Formula & Space group & System & Functional & Remark & Maximum spin magnetic moment on a single atom [μ_B] & experiment \\
\hline
rhombohedral Co3Mn(0001) surface & R-3m, no. 166 & 9.9 Å film & HSE06 & doubtful: the result may owe much to the strain of another method's geometry & 3.866 & - \\
tetragonal FeO6ReSr2(100) surface & - & 5.5 Å film & r2SCAN & - & 3.205 & - \\
tetragonal O4SnSr2 & P42/ncm, no. 138 & Rh_{Sr} defect, 1 in 8 & HSE06 & doubtful: differences from other cells or methods may come from unequal k-meshes, smearings or other settings & 0.677 & - \\
orthorhombic Pt2Si2U & Fmmm, no. 69 & - & r2SCAN & doubtful: it relaxed to a cell whose proportions differ from the given one's by over 8% & 2.379 & Pt2Si2U (tetragonal CaBe2Ge2-type, P4/nmm): ordered moment 1.93 μB (single crystal, for U, 2.3 K, unpolarized neutron diffraction) \\
tetragonal NbNiO4 & I41md, no. 109 & - & PBEsol & - & 0.770 & - \\
trigonal NiO6SrTe(11-20) surface & P312, no. 149 & 5.0 Å film & PBEsol & - & 0.903 & - \\
monoclinic S4V3(010) surface & C2/m, no. 12 & 6.4 Å film & HSE06 & not the ground state & 2.444 & - \\
Na2TlFeO4 & P2/m & - & r2SCAN & - & 4.053 & - \\
Hf4VS8Se2 & Cm & sheet, 2 layers & HISS & - & 1.130 & - \\
rhombohedral O6RhSmSr3 & R-3c, no. 167 & - & EV93 & - & 4.966 & - \\
NiSeO3 & Pnma & (100) surface, 5.8 Å film & HISS & not the ground state & 1.764 & - \\
rhombohedral CsCu3K2Sb2 & R-3m, no. 166 & neutral v_{Sb} defect, 32-atom cell & mBEEF & - & 0.015 & - \\